MgLa2NiIn [P4/mmm, no. 123], +4.5% shear strain between [110] and [001] by HSE06 hybrid DFT -> calculated band gap 0.00 eV
In6AlGaP8 [Amm2, no. 38] by DFT (PBEsol) -> energy of formation -0.27 eV per atom
Ti4Al2Sn5Ge [Cm, no. 8] by DFT (PBEsol) -> density of states within about 0.4 eV of the Fermi level 0.451 states/eV per atom
B2 RhFe [Pm-3m] by TM -> density of states within about 0.2 eV of the Fermi level 0.983 states/eV per atom, mean Fermi velocity 3.124 10⁵ m/s, spin polarisation near the Fermi level -80.83 %, largest spin moment on one atom 3.185 μB [measured: ordered moment = 3 μB (CsCl structure, for Fe, neutron scattering)]
LaNiSn [P63/mmc, no. 194] by PBEsol+DMFT -> largest lasting moment of a d shell in the paramagnet 0.148 μB, largest instantaneous moment of a d shell 1.016 μB, mass enhancement of the quasiparticles 1.359
MnFePt6Ni [Fmm2, no. 42] by r2SCAN meta-GGA -> net moment 1.11 μB per atom
CsCl-type SrTe [Pm-3m], at 2 GPa by HSE06+BSE -> median energy of the optical transitions 4.375 eV
Zr2GeSbTe2 [P-4m2, no. 115] by rSCAN -> density of states within about 0.2 eV of the Fermi level 0.324 states/eV per atom
La4In5S13 [Pbam] by HSE06 hybrid DFT (remark: doubtful: it includes the strain energy of another functional's geometry) -> energy of formation -1.44 eV per atom
Sn5Pb3Si2 [Imm2, no. 44], -4.5% biaxial strain in the (010) plane by SevenNet-0 (machine-learned potential) (remark: doubtful: it relaxed to a cell whose proportions differ from the given one's by over 8%) -> energy relative to the unstrained cell 17.33 meV/atom, mean in-plane stress, positive in tension -1.502 GPa
Hf2Zr2S5Se3 [Pm, no. 6] by rev-vdW-DF2 -> hole mass (harmonic mean over directions) 0.258 m_e
hexagonal tungsten carbide, +1.5% biaxial strain in the (11-20) plane by HSEsol -> volume 10.4 Å³ per atom [measured: unstrained WC (P-6m2): volume = 10.38 Å³/atom (diffraction)]
Sc2FeIr [P4/mmm, no. 123] by MACE-MPA-0 (machine-learned potential) -> lowest optical phonon at the zone centre (negative if imaginary) 105.9 cm⁻¹
Ag2ZnSiSe2Te2 [C2, no. 5], +2% uniaxial strain along [100], other dimensions held by r2SCAN meta-GGA -> energy relative to the unstrained cell 2.316 meV/atom, uniaxial stress, positive in tension 1.429 GPa
Ti4RuRh [P4/mmm, no. 123], on the lattice of Zr4RuRh by DFT-LDA -> density of states within about 0.2 eV of the Fermi level 1.273 states/eV per atom
Zn3STe2 [P1, no. 1] by HSE06 hybrid DFT -> density 5.754 g/cm³, mean distance to the nearest neighbour 2.487 Å, lattice constant a 4.180 Å, lattice constant b 7.119 Å, lattice constant c 10.23 Å
In4AlPAs4 [Cm, no. 8], +2% biaxial strain in the (001) plane, other dimensions held by r2SCAN meta-GGA -> calculated smallest direct gap 0.432 eV
FeCo3Pd [P-1, no. 2], P-1 order with 62% unlike pairs by DFT (PBEsol) -> density of states within about 0.4 eV of the Fermi level 1.055 states/eV per atom, spin polarisation near the Fermi level -56.53 %, largest spin moment on one atom 2.695 μB, energy relative to the Cm order -8.776 meV/atom
CaRh2Sn7 [I4/mmm] by MACE-MPA-0 (machine-learned potential) -> lowest optical phonon at the zone centre (negative if imaginary) 42.69 cm⁻¹
Ga2InB3N6 [P-62m, no. 189] by SOGGA (remark: doubtful) -> hole mass (harmonic mean over directions) 0.434 m_e
C2N2S3 [Pnma], at 4 GPa by HSE06+D3 -> volume 16.1 Å³ per atom [measured: C2N2S3 (Pnma) at ambient pressure: volume = 20.20 Å³/atom (diffraction)]
CaZn2Ga [R-3m, no. 166] by optB86b-vdW -> density of states within about 0.2 eV of the Fermi level 0.450 states/eV per atom
Sn3SeTe2 [P-3m1, no. 164], on the lattice of Pb3SeTe2 by r2SCAN meta-GGA -> calculated smallest direct gap 0.203 eV
Gd3Cd7 [Cmmm, no. 65] by DFT (PBEsol) -> density of states within about 0.2 eV of the Fermi level 0.642 states/eV per atom, spin polarisation near the Fermi level -30.00 %, shear modulus (Hill average) 23.02 GPa, Young's modulus (Hill average) 61.34 GPa, largest spin moment on one atom 7.117 μB, Poisson's ratio (Hill average) 0.332